DFT results

With revPBE, we obtain for BaNi2P2O8 [R-3] a maximum site-projected spin moment of 1.593 μ_B. When it is measured, the ordered moment is 2 μB (for Ni, 4.2 K, neutron diffraction).
Calculations on LiMnF3 [R-3c] with PBE (remark: not the ground state) yield a maximum site-projected spin moment of 4.588 μ_B and a total-energy difference E − E_Pccn of 10.26 meV per atom.
With rev-vdW-DF2, we obtain for MnFeBr6 [R3] (+3.6% biaxial strain in the (0001) plane) a maximum site-projected spin moment of 3.595 μ_B, an energy relative to the unstrained structure of 10.29 meV per atom and a direction-averaged in-plane stress σip (positive for tension) of 1.707 GPa.
Calculations on NaMn8O13 [R-3] with r2SCAN yield a maximum site-projected spin moment of 3.870 μ_B.
Calculations on Cu2FeOF5 [P31] with r2SCAN yield a maximum site-projected spin moment of 4.130 μ_B.
Calculations on Sr3Co8Al [P63/mmc] with PBE yield a maximum site-projected spin moment of 1.770 μ_B.
With r2SCAN, we obtain for TiVO3 [R3c] (at 5 GPa) a maximum site-projected spin moment of 2.099 μ_B.
Calculations on InVP2Cl2 [Pm] (+1% biaxial strain in the (100) plane, other dimensions held) with LDA yield a maximum site-projected spin moment of 2.112 μ_B.
Calculations on Li3Fe3PdO8 [R-3m] with r2SCAN yield a maximum site-projected spin moment of 4.113 μ_B.
With LDA, we obtain for spinel nickel germanate (-0.75% biaxial strain in the (001) plane) a maximum site-projected spin moment of 1.526 μ_B. When unstrained Ni2GeO4 (cubic, Fd-3m) is measured, the ordered moment is 2.2 μB (for Ni, 4.2 K).
Calculations on Ca2Cr2SiO7 [P-421m] with PBE+U yield a maximum site-projected spin moment of 2.830 μ_B.
With PBE+U, we obtain for LiVTaO4 [P4322] a maximum site-projected spin moment of 2.650 μ_B.
With r2SCAN, we obtain for FeNi2P2O8 [P21/c] a maximum site-projected spin moment of 3.660 μ_B.
With PBEsol, we obtain for LiVF4 [I41md] (+2.4% biaxial strain in the (100) plane) a maximum site-projected spin moment of 1.500 μ_B, an energy relative to the unstrained structure of 4.949 meV per atom and a direction-averaged in-plane stress σip (positive for tension) of 3.030 GPa.
With PBEsol, we obtain for FeLa2BiO6 [R-3] (+1.6% uniaxial strain along [1-100]) a maximum site-projected spin moment of 3.731 μ_B, an energy relative to the unstrained structure of 1.556 meV per atom and a longitudinal stress in uniaxial tension (+) or compression (−) of 2.208 GPa.
Calculations on clinopyroxene NaTiSi2O6 (+0.75% uniaxial strain along [100]) with PBE yield a maximum site-projected spin moment of 0.836 μ_B, an energy relative to the unstrained structure of 0.245 meV per atom and a longitudinal stress in uniaxial tension (+) or compression (−) of 1.143 GPa.
Calculations on tolbachite (copper(II) chloride) with PBE+D2 yield a maximum site-projected spin moment of 0.471 μ_B. Measurements on CuCl2 (C2/m) find an ordered moment of 0.5 μB (for Cu, at 2 K, by neutron diffraction, on a powder).
With PBE, we obtain for ordered CoW0.5Mo0.5O4 [P2] (-1.2% uniaxial strain along [100]) a maximum site-projected spin moment of 2.547 μ_B, an energy relative to the unstrained structure of 0.836 meV per atom and a longitudinal stress in uniaxial tension (+) or compression (−) of -1.798 GPa.
Calculations on RbLiMnF6 [Imma] with r2SCAN yield a maximum site-projected spin moment of 2.930 μ_B.
Calculations on Na2LaNdO4 [I-4m2] (+3% uniaxial strain along [110]) with PBEsol (remark: doubtful: the cells may be in different spin or electronic states, so their differences needn't come from the stated change) yield a maximum site-projected spin moment of 2.799 μ_B and an energy relative to the unstrained structure of -8.919 meV per atom.
With WC, we obtain for a 2D sheet of CeTe3 (cerium tritelluride) a maximum site-projected spin moment of 0.667 μ_B.
With AM05, we obtain for MnCoC2O6 [R-3] (-2.25% biaxial strain in the (0001) plane) a maximum site-projected spin moment of 4.097 μ_B.
With PBE, we obtain for Ca2FeSbO6 [P21/m] (+1.5% biaxial strain in the (100) plane) (remark: not the ground state) a maximum site-projected spin moment of 3.902 μ_B, an energy relative to the unstrained structure of 3.476 meV per atom and a direction-averaged in-plane stress σip (positive for tension) of 3.473 GPa.
With WC, we obtain for MnCr2O4 [I41md] a maximum site-projected spin moment of 4.262 μ_B.
Calculations on Ba2MnMoO6 [Fm-3m] with rSCAN yield a maximum site-projected spin moment of 3.930 μ_B. As measured, it has an ordered moment of 3.87 μB (for Mn, 1.5 K, neutron powder diffraction).
Calculations on MnHg2TeO6 [P-1] with r2SCAN yield a maximum site-projected spin moment of 4.480 μ_B.
With PBE+U, we obtain for Mg2CoSi2O7 [P-421m] a maximum site-projected spin moment of 2.720 μ_B.
With PBE, we obtain for DyGaO3 [R3c] a maximum site-projected spin moment of 4.833 μ_B.
With r2SCAN, we obtain for K3Li2VF9 [Amm2] a maximum site-projected spin moment of 1.570 μ_B.
With PBEsol, we obtain for Li2FeCoO4 [R-3m] (remark: doubtful: the cells may be in different spin or electronic states, so their differences needn't come from the stated change) a maximum site-projected spin moment of 0.869 μ_B and a total-energy difference E − E_C2/m of -58.23 meV per atom.
With PBE, we obtain for Sr2GeMnO6 [P-3m1] (at 6 GPa) (remark: not the ground state) a maximum site-projected spin moment of 2.658 μ_B.
With PBE+D3(BJ), we obtain for NdOI [P4/nmm] (at 2 GPa) a maximum site-projected spin moment of 2.870 μ_B.